DFT results

Calculations on Mg2VO3 in Immm (element: O) with r2SCAN+U yield a surface oxygen vacancy formation energy of 6.27 eV.
Calculations on CdFeO3 in Pnma, no. 62 with r2SCAN meta-GGA (remark: the magnetic order is undecided) yield a net magnetization of 0.00 μ_B/atom.
Calculations on a (032)-oriented surface of KBa7W8O32 in P1, no. 1 with r2SCAN meta-GGA (remark: may be polar) yield a surface energy σ of 0.49 J m⁻².
With r2SCAN+rVV10, we obtain for NaBC in P6_3/mmc, no. 194 a volume per atom of 9.4 Å3/atom.
With r2SCAN meta-GGA, we obtain for CrSi in P213 a mass density of 5.39 g/cm³, an energy above the lowest-energy combination of other phases of 70 meV per atom, an energy of cohesion of 4.25 eV per atom and a DOS at the Fermi level of 0.39 per eV per atom. Measurements on CrSi (P213) find a density of 5.22 g/cm³ (B20).
With a hybrid's calculation of manganese's light (HSE06 ΔSCF on r2SCAN+U's structure, scaled to measurement), we obtain for columbite CaNb2O6 an emission energy E_em of Mn²⁺ of 1.98 eV.
With r2SCAN+rVV10, we obtain for carlinite (Tl2S) a volume per atom of 28.9 Å3/atom. Experiment gives it a volume of 28.91 Å³/atom (diffraction).
With r2SCAN meta-GGA, we obtain for Ti12Ga8N3S in R32, no. 155 (no spin) a mass density of 5.99 g/cm³, an energy of cohesion of 4.99 eV per atom and a DOS at the Fermi level of 0.53 per eV per atom.
Calculations on PdB2O4 in I-42d, no. 122 with r2SCAN meta-GGA yield a net magnetization of 0.00 μ_B/atom.
With r2SCAN meta-GGA, we obtain for Hf3HgN in Cmcm, no. 63 a mass density of 14.32 g/cm³, an energy above the lowest-energy combination of other phases of -39 meV per atom, an energy of cohesion of 5.80 eV per atom and a DOS at the Fermi level of 0.50 per eV per atom.
Calculations on a (10-2)-oriented surface of Ca3TeO6 in P2_1/c, no. 14 with r2SCAN+rVV10 (remark: about 1.8 eV more on a face of like energy) yield a semilocal EA of 0.58 eV and a semilocal ionization energy of 4.96 eV.
Calculations on CrVO4-III with r2SCAN+rVV10 yield a mass density of 4.10 g/cm³, an energy above the lowest-energy combination of other phases of -17 meV per atom and an energy of cohesion of 5.88 eV per atom.
With r2SCAN meta-GGA, we obtain for Co2Ni2Cu in P-3m1, no. 164 a compression modulus of 207 GPa.
Calculations on CuAu-ordered Ga2AsP with HSE06 hybrid DFT yield a theoretical lowest direct bandgap of 1.90 eV, a theoretical band gap including spin-orbit coupling of 1.82 eV, a mass density of 4.71 g/cm³ and an energy above the lowest-energy combination of other phases of 9 meV per atom. When GaP0.5As0.5 (alloy, F-43m) is measured, the smallest direct gap is 2.04 eV (polycrystal, 1e+17 carriers per cm³, 300 K, electroreflectance) and the band gap is 2.05 eV.
Calculations on YSbSe3 in Pnma with DD-RSH-CAM with spin-orbit coupling yield a theoretical bandgap difference (lowest direct − fundamental, DD-RSH-CAM) of 0.07 eV.
With r2SCAN meta-GGA, we obtain for Ti9O2N4 in C2/m, no. 12 a volume per atom of 11.3 Å3/atom.
Calculations on Cu3PSe2S2 in Pmn21 with HSE06 hybrid DFT yield a theoretical band gap of 1.58 eV.
With r2SCAN meta-GGA, we obtain for ErNiGe in Pnma, no. 62 a mass density of 9.68 g/cm³, an energy above the lowest-energy combination of other phases of -46 meV per atom and a DOS at the Fermi level of 0.51 per eV per atom.
With the RPA on formation and cohesion (on r2SCAN's orbitals), we obtain for W2N3 in Cm, no. 8 a random-phase-approximation (RPA) formation energy of -0.39 eV per atom and an atomisation energy per atom within the random phase approximation (RPA) of 6.63 eV per atom.
Calculations on delafossite LaCuO2 with r2SCAN meta-GGA yield a hole polaron level depth (ε_pol − E_VBM) of 1.03 eV and a self-trapping energy for holes of 0.42 eV.
With HSE06 hybrid DFT, we obtain for CaCd2ZnTe4 in I-4 a theoretical band gap of 2.13 eV.
Calculations on a (301)-oriented surface of SrZn in Pnma, no. 62 with r2SCAN meta-GGA yield a work function Φ of 2.89 eV.
With DFT-LDA, we obtain for AuCu3-type YIn3 an E_form of -0.52 eV per atom.
Calculations on the (110) surface of Ho3Ni6Ga2 in Im-3m with r2SCAN meta-GGA yield a H2S adsorption energy ΔE_ads in the molecular state from r2SCAN of -0.73 eV.